Calculations on Ti₃Ta₂NbGe₄ (space group Amm2, No. 38) (biaxial ε_∥ = +1%, (001) plane) with GGA-PBEsol yield a volume per atom of 16.1 Å³ per atom.

With MACE-MPA-0+D3(BJ) (machine-learned potential), we obtain for LiTaSe₃ (space group Pnma, No. 62) (remark: doubtful: it relaxed to a cell whose proportions differ from the given one's by over 8%) a volume per atom of 20.0 Å³ per atom.

With r²SCAN, we obtain for tetragonal InTe (space group I4/mcm, No. 140) a volume per atom of 33.3 Å³ per atom. Measurements on InTe (Fm-3m) find a volume of 29.22 Å³/atom (diffraction).

With SG4, we obtain for Zr₂NiGa (space group P4/mmm, No. 123) a volume per atom of 17.0 Å³ per atom.